WTe₃O₁₂ (Pm), with the lattice vectors of WMo₃O₁₂
functional: rev-vdW-DF2
calculated electronic band gap: 0.00 eV

CrTiC₂ (R3̄m), biaxially strained by +0.75% in the (112̄0) plane
functional: PET-OMAD-S (machine-learned potential)
atomic volume: 9.0 Å³ per atom

In8P7As (Cm), -2% biaxial strain in the (010) plane
functional: GFN1-xTB (tight binding)
total energy per atom referenced to zero strain: 7.123 meV per atom
half-trace of the in-plane stress tensor (compression negative): -2.130 GPa

SnSSe, two-dimensional (2D) nanosheet
functional: r²SCAN
remark: doubtful
EA: 5.36 eV

Pd₄Se₃S₅ (R3), biaxially strained by +1.6% in the (0001) plane
functional: r²SCAN
cell length a: 8.712 Å
c: 10.26 Å
ρ: 6.079 g/cc
average nearest-neighbor distance: 2.279 Å
minimum first-shell coordination distance d_min of Se: 2.222 Å
longest Se bond length in the first coordination shell: 2.222 Å

Zr2SbN2 (I4/mmm), at 2 GPa
functional: LAK
density of states within about 0.2 eV of the Fermi energy: 0.119 states/eV per atom

TiMoN (I-4m2), +1.6% biaxial strain in the (001) plane, other dimensions held
functional: PBE
density of states within about 0.2 eV of the Fermi energy: 0.641 states/eV per atom
total energy per atom referenced to zero strain: 10.57 meV per atom
half-trace of the in-plane stress tensor (compression negative): 8.476 GPa

Nb₂LiNaO₆ (R3), at p = 4 GPa
functional: PBEsol
atomic volume: 11.0 Å³ per atom

Al₂Ni₇Ge₂ (P6̄m2)
functional: PBE
ρ: 7.399 g/cc
average nearest-neighbor distance: 2.378 Å
cell length a: 3.987 Å
c: 9.946 Å
average distance from the Ge site to its 10 nearest neighbors: 2.527 Å

HfAl₂BaO₆ (P4/mmm)
functional: MACE-MPA-0 (machine-learned potential)
atomic volume: 10.8 Å³ per atom

ScNbO4 (P-4m2), at 10 GPa
functional: GW (G0W0 from PBE)
calculated electronic band gap: 2.94 eV
experiment: ScNbO4 (monoclinic wolframite-type, P2/c) at ambient pressure: band gap 4.8 eV (powder, UV-vis diffuse reflectance)

WTaS₂Se₂ (P3m1)
functional: r2SCAN+D3(BJ)
cell length a: 3.307 Å
c: 25.31 Å
ρ: 8.129 g/cc
average nearest-neighbor distance: 2.489 Å

GeSn₂S₃Se₃, two-dimensional (2D) nanosheet
functional: PBEsol
electron effective mass m*: 0.30 m_e

MgO (F4̄3m)
functional: revPBE
total energy with respect to the NaCl-type structure: 81.77 meV per atom

MoNbSe₃S, two-dimensional (2D) nanosheet
functional: PBEsol
remark: doubtful
WF: 5.61 eV

TiMoAl6 (P4/mmm), +2% uniaxial strain along [001]
functional: LDA
density of states at the Fermi level: 0.386 states/eV per atom
uniaxial stress (+ tensile, − compressive): 4.963 GPa